Calculated properties

Compound  Symmetry  System  measured  Theory  Remark  Highest optical phonon frequency at Γ [cm-1]
Ni-Pd-Au-In compound NiPdAu₂In₈  I4/mmm  -  -  r²SCAN  without LO-TO splitting  180
Sb2S2Se  R-3m  at 4.5 GPa  -  optPBE-vdW  without LO-TO splitting  285
scandium selenide Sc₂Se₃  C2/m  -  -  GAM  without LO-TO splitting  269
NaHgSbTe₄  I4̄  -  -  r²SCAN  without LO-TO splitting  196
Cd5S2Te3  I-4m2  -  -  WC  without LO-TO splitting  282
Ti-W-Pt-Al compound TiWPtAl₃  Amm2  -  -  HISS  without LO-TO splitting  387
magnesium zirconium oxide Mg₂ZrO₄  C2/m  -  -  SevenNet-0 (machine-learned potential)  without LO-TO splitting  682
C₆N₄  P2₁/c  at 1.5 GPa  -  PET-OMat-S+D3(BJ) (machine-learned potential)  without LO-TO splitting  2291
Ti₂FeIr₂PdAl₂  P4̄m2  under biaxial strain of +2% in the (001) plane, other dimensions fixed  -  r²SCAN  without LO-TO splitting  334
Ba-La-Cd compound BaLa₂Cd  P4mm  -  -  GGA-PBEsol  without LO-TO splitting  106
barium gold indium germanide BaAuInGe₂  I4̄m2  -  -  PET-OMat-S (machine-learned potential)  without LO-TO splitting  176
TaVGe₂Si₂  C2/m  -  -  MACE-MPA-0 (machine-learned potential)  without LO-TO splitting  303
Ti-Ni-Rh compound Ti₃NiRh₂  P4/mmm  -  -  r²SCAN  without LO-TO splitting  265
ZrSi2-type HfGe₂  -  biaxially strained by -1.5% in the (010) plane  -  MACE-MPA-0 (machine-learned potential)  without LO-TO splitting  235
Ba2TiOS3  Immm  -  -  PBEsol+U  without LO-TO splitting  330
RhAsSe  P213  at 10 GPa  -  PET-OMat-S (machine-learned potential)  without LO-TO splitting  297
tungsten silicide WSi  P4/nmm  +2% axial strain in the [100] direction  -  DFT-LDA  without LO-TO splitting  386
SrRh2B2N  I4/mmm  at 10 GPa  -  optB88-vdW  without LO-TO splitting  1206
Zr-Ir compound Zr₂Ir  I4/mcm  -  -  GGA-PBEsol  without LO-TO splitting  209
hafnium vanadium germanide HfVGe₂  Imm2  -  -  GGA-PBEsol  without LO-TO splitting  311
L12 PtPd3  Pm-3m  -3% biaxial strain in the (001) plane, other dimensions held  -  HSE  without LO-TO splitting  255
Ti-Sn compound Ti₃Sn  Pm3̄n  -  -  HSE  without LO-TO splitting  348
MgSc2HfO6  R-3  -  -  DFT-LDA  without LO-TO splitting  676
Cd-Ti-Mo compound CdTi₂Mo  P4/mmm  -  -  GGA-PBEsol  without LO-TO splitting  274
CdHg₂SSe₂  Cmc2₁  -  -  Stillinger-Weber (force field)  without LO-TO splitting  352
PdPtNi₂GeSi  P4mm  -2.4% axial strain in the [110] direction  -  GGA-PBEsol  without LO-TO splitting  418
Cs2SrCdCl6  Fm-3m  +1.6% biaxial strain in the (110) plane  -  r²SCAN  without LO-TO splitting  276
Cd3ZnO4  Pm  -  -  GGA-PBEsol  without LO-TO splitting  497
gallium aluminum nitride GaAl₂N₃  I4/mmm  -  -  r²SCAN  without LO-TO splitting  745
calcium iodide CaI₂  P4₂/mnm  -  -  GGA-PBEsol  without LO-TO splitting  190
ZrTa2SiC2  P63mc  -  -  GGA-PBEsol  without LO-TO splitting  653
tetragonal SrMoO₄  -  -  highest zone-centre phonon 886 cm⁻¹ (powder, FT-Raman)  GGA-PBEsol  without LO-TO splitting  882